Computed values

Compound; Symmetry; System; Theory; Volume per atom [A^3/atom]; observed
spinel MgNi₂O₄; -; AFM, alternating (001) planes; PBEsol; 10; -
ZrTi₇N₈; P2/m; -; GFN1-xTB (tight binding); 9; -
ScAl₂GaO₆; R3; -; r2SCAN; 10; -
rock salt zirconium nitride; -; uniaxial [110] strain of -1%; PBEsol; 12; unstrained ZrN (Fm-3m): volume 11.99 Å³/atom (diffraction)